First-principles data

- C<sub>2</sub>NiSc [Amm2]: r²SCAN density 5.01 g/cm^3, E<sub>hull</sub> (compound itself excluded from the hull) -11 meV per atom, cohesive energy E<sub>c</sub> 6.36 eV/atom, DOS at the Fermi level 0.29 per eV per atom
- Mg2TiNbO5N [P1]: AFQMC on cohesion (against r2SCAN) cohesive energy correction ΔE<sub>coh</sub> from AFQMC -0.04 eV/atom
- Li<sub>6</sub>S<sub>3</sub>Se [R-3]: HSE06 calculated minimum direct band gap 3.44 eV
- K<sub>2</sub>Co(SeO<sub>4</sub>)<sub>2</sub>·2H<sub>2</sub>O [P-1]: PBEsol+DMFT at 600 K, paramagnetic maximum DMFT instantaneous local moment √⟨m_z²⟩ 2.90 μ_B, largest long-lived local moment of the paramagnet along a single axis from dynamical mean-field theory 2.90 μ_B, paramagnetic bandgap E<sub>g</sub> calculated with DMFT 3.4 eV
- Cr<sub>4</sub>Pd [I4/mmm]: r2SCAN+rVV10 maximum local moment m<sub>max</sub> 2.95 μ_B, saturation magnetic polarisation J<sub>s</sub> 0.00 T, magnitude of the spin polarisation P at the Fermi energy 0.00 %
- AlBiNi<sub>2</sub>O<sub>6</sub> [P-1]: r2SCAN+U+rVV10 formation energy from the elements -1.67 eV/atom
- AlAsO<sub>4</sub> [I-4]: r2SCAN+rVV10 K<sub>0</sub> 23 GPa [experiment: AlAsO4 (low-quartz type, P3121): bulk modulus 36 GPa (single crystal, single-crystal X-ray diffraction in diamond-anvil cell)]
- GdMnO<sub>6</sub>RhSr [Pc]: r2SCAN+U G-modulus 83 GPa, Young's modulus E 215 GPa
- BInSe<sub>5</sub>Sn [P3]: r2SCAN+rVV10 net magnetization 0.00 μB/atom
- Nb<sub>4</sub>Te<sub>8</sub>Ti [P6<sub>3</sub>/mmc], (10-11)-oriented surface: r²SCAN specific surface energy 0.63 J/m^2
- GeO<sub>6</sub>Sr<sub>2</sub>Tc [Fm-3m]: HSE06 calculated band gap E<sub>g</sub> 2.26 eV
- MgO<sub>4</sub>Ti<sub>3</sub> [Pnma]: r2SCAN+U density 4.65 g/cm^3, E<sub>hull</sub> (compound itself excluded from the hull) 57 meV per atom
- FeMg<sub>2</sub>O<sub>6</sub>Os [R3]: r2SCAN+U formation energy from the elements -2.09 eV/atom
- W3Ge2 [P21/m]: r²SCAN mean atomic volume 18.8 Å³ per atom
- Cs<sub>4</sub>H<sub>2</sub>I<sub>3</sub>P [Fmm2]: diffusion Monte Carlo on cohesion (with LDA's fixed nodes, against r2SCAN) DMC correction to the cohesive energy 0.11 eV/atom
- Co4SbTe3 [P63/mmc], no spin: r²SCAN mean atomic volume 17.0 Å³ per atom
- LaN<sub>6</sub>NbTa<sub>2</sub> [P-1]: r²SCAN net magnetization 0.00 μB/atom
- ScIn3Se6 [R-3m]: r2SCAN+rVV10 mean atomic volume 24.9 Å³ per atom
- Co2Sn2Ge [P-3m1]: r²SCAN net magnetization 0.00 μB/atom
- MnO<sub>4</sub>Ti<sub>2</sub> [P4<sub>1</sub>]: r2SCAN+U mean atomic volume 11.6 Å³ per atom
- GaHf [Cmcm], nonmagnetic calculation: r²SCAN density 11.16 g/cm^3, cohesive energy E<sub>c</sub> 5.20 eV/atom, DOS at the Fermi level 0.454 per eV per atom
- CrAl4C4 [P21/m]: PBEsol maximum local moment m<sub>max</sub> 1.59 μ_B, saturation magnetic polarisation J<sub>s</sub> 0.00 T, magnitude of the spin polarisation P at the Fermi energy 0.00 %, E(lowest non-FM order) − E(FM) -8 meV per magnetic atom
- 2H-BaNiO3 [P63/mmc]: HSE06 calculated band gap E<sub>g</sub> 3.25 eV
- As<sub>4</sub>Hg<sub>9</sub>O<sub>16</sub> [R3c]: r2SCAN+rVV10 K<sub>0</sub> 69 GPa
- H<sub>3</sub>O<sub>15</sub>Ru<sub>3</sub>S<sub>2</sub> [R3m]: r2SCAN+rVV10 G-modulus 40 GPa, Young's modulus E 96 GPa
- MoNi<sub>3</sub>O<sub>6</sub> [P-1]: r2SCAN+U maximum local moment m<sub>max</sub> 1.69 μ_B, saturation magnetic polarisation J<sub>s</sub> 0.00 T, E(lowest non-FM order) − E(FM) -73 meV per magnetic atom
- IScTe [Pmmn], (001)-oriented surface: r2SCAN+rVV10 specific surface energy 0.12 J/m^2
- LaBiZnO4 [P21/m]: r2SCAN+rVV10 density 7.27 g/cm^3, E<sub>hull</sub> (compound itself excluded from the hull) 149 meV per atom, cohesive energy E<sub>c</sub> 5.01 eV/atom
- Hf3Ta3Bi2 [R32]: r²SCAN net magnetization 0.00 μB/atom
- WMn2Al2Si4 [I4/mmm]: r²SCAN net magnetization 0.00 μB/atom
- CSi<sub>3</sub>Ti<sub>5</sub> [P6<sub>3</sub>/mcm]: r²SCAN G-modulus 120 GPa, Young's modulus E 287 GPa
- Al<sub>2</sub>MgS<sub>4</sub> [Pna2<sub>1</sub>]: r²SCAN K<sub>0</sub> 39 GPa